{"compound": "PdLu", "space_group": "Cmcm", "method": "r2SCAN+rVV10", "enthalpy of formation [eV atom⁻¹]": -0.9}
{"compound": "Re2BaC2", "space_group": "I4/mmm", "method": "r2SCAN meta-GGA", "enthalpy of formation [eV atom⁻¹]": 0.2}
{"compound": "NbTaCd2O7", "space_group": "Imma", "method": "r2SCAN meta-GGA", "enthalpy of formation [eV atom⁻¹]": -2.4}
{"compound": "SnRh3Sc4", "space_group": "P4/mmm", "method": "r2SCAN meta-GGA", "enthalpy of formation [eV atom⁻¹]": -0.9}
{"compound": "Al3AsS3", "space_group": "P3m1", "method": "r2SCAN+rVV10", "enthalpy of formation [eV atom⁻¹]": -1.0}
{"compound": "1:2 ordered perovskite Ta2CoBa3O9", "method": "r2SCAN+U", "enthalpy of formation [eV atom⁻¹]": -3.2}
{"compound": "TiNb2O6", "space_group": "P42/mnm", "method": "r2SCAN meta-GGA", "enthalpy of formation [eV atom⁻¹]": -2.9}
{"compound": "TaBa3F11", "space_group": "Cmc21", "method": "r2SCAN+rVV10", "enthalpy of formation [eV atom⁻¹]": -4.0}
{"compound": "Mg9S8Cl14", "space_group": "P-1", "method": "r2SCAN meta-GGA", "enthalpy of formation [eV atom⁻¹]": -1.6}
{"compound": "Sn14Al27AgTe14", "space_group": "P1", "method": "HSEsol", "enthalpy of formation [eV atom⁻¹]": -0.1}
{"compound": "Ti15S28", "space_group": "P-3", "method": "r2SCAN+rVV10", "enthalpy of formation [eV atom⁻¹]": -1.6}
{"compound": "Al3CaTlSi5O16", "space_group": "P-1", "method": "r2SCAN+rVV10", "enthalpy of formation [eV atom⁻¹]": -3.1}
{"compound": "proustite (Ag3AsS3)", "experimental value": "formation enthalpy -111.3 kJ/mol (powder, 298 K, high-temperature reaction calorimetry)", "method": "r2SCAN+rVV10", "enthalpy of formation [eV atom⁻¹]": -0.2}
{"compound": "MgAl2Te2S2", "space_group": "R-3m", "method": "r2SCAN+rVV10", "enthalpy of formation [eV atom⁻¹]": -1.0}
{"compound": "Sc3FeNiLi3O8", "space_group": "P2", "method": "r2SCAN+U", "enthalpy of formation [eV atom⁻¹]": -2.8}
{"compound": "RhAlO3", "space_group": "R3c", "method": "r2SCAN meta-GGA", "enthalpy of formation [eV atom⁻¹]": -2.1}
{"compound": "Ce2AsO2", "space_group": "P63/mmc", "method": "r2SCAN meta-GGA", "enthalpy of formation [eV atom⁻¹]": -2.9}
{"compound": "Cu7Al2O10", "space_group": "P-1", "method": "r2SCAN+U+rVV10", "enthalpy of formation [eV atom⁻¹]": -1.4}
{"compound": "Ga2Zn2S5", "space_group": "C2", "method": "r2SCAN meta-GGA", "enthalpy of formation [eV atom⁻¹]": -0.9}
{"compound": "Al47Lu2B98", "space_group": "P6/m", "method": "r2SCAN meta-GGA", "enthalpy of formation [eV atom⁻¹]": -0.1}
{"compound": "Lu4SeSI4", "space_group": "R-3m", "method": "r2SCAN+D4", "enthalpy of formation [eV atom⁻¹]": -1.6}
{"compound": "Sc4TaC4I", "space_group": "P63/mmc", "method": "r2SCAN meta-GGA", "enthalpy of formation [eV atom⁻¹]": -0.8}
{"compound": "Cs2Sc6S9", "space_group": "P-62m", "system": "no spin", "method": "r2SCAN+rVV10", "enthalpy of formation [eV atom⁻¹]": -2.1}
{"compound": "Pt6IrGe", "space_group": "Fm-3m", "method": "r2SCAN meta-GGA", "enthalpy of formation [eV atom⁻¹]": -0.1}